Calculated properties

We ran PBE on the (110) surface plane of intermetallic PbBi in #123 (slab thickness = 7.5 Å) and found that its work function φ is 3.91 eV. When a neutral Te vacancy (site 2 of 2) in InTe in P-6m2 (32-atom cell) is calculated with PBE+D3(BJ), the mean outward relaxation of the nearest neighbours around the defect is -0.353 Å and the maximum displacement of a host atom from its unrelaxed position is 0.360 Å. When the (110) surface plane of strontium hexaboride (SrB<sub>6</sub>) in #221 (slab thickness = 14.7 Å) is calculated with LDA, the theoretical band gap is 0.00 eV. When bulk SrB6 (cubic hexaboride, Pm-3m) is measured, the band gap is 1.15 eV (single crystal, ARPES). When the (100) surface plane of zirconium platinum germanide ZrPtGe<sub>2</sub> in #31 (slab thickness = 8.2 Å) is calculated with r2SCAN, the work function φ is 4.16 eV. We ran r2SCAN on the scandium indium gallium nitride Sc<sub>3</sub>InGa<sub>2</sub>N<sub>6</sub> in #12 (remark: doubtful) and found that its direction-averaged hole mass m<sub>h</sub> (harmonic mean) is 0.610 m_e. When Cu incorporated on the Zn sublattice (CuZn) (site 3 of 3) in magnesium mercury zinc sulfide MgHg<sub>2</sub>Zn<sub>3</sub>S<sub>6</sub> in #8 (site fraction 1/6) is calculated with PBE, the unit cell dimension a is 20.78 Å, the b-axis length is 3.952 Å, the c is 6.563 Å, the average bond length at the dopant site (4 nearest neighbors) is 2.306 Å and the ΔV<sub>atom</sub>/V<sub>atom</sub> is -1.005 %. When a neutral S self-interstitial (S<sub>i</sub>) in calcium sulfate (CaSO<sub>4</sub>) in #180 (36-site supercell, all Δμ = 0 relative to the elemental phases) is calculated with PBE (remark: doubtful: it includes the strain energy of another functional's geometry), the formation energy is 2.15 eV. We ran PBE on LiMg7 in Im-3m and found that its formation energy per atom is 0.00 eV/atom.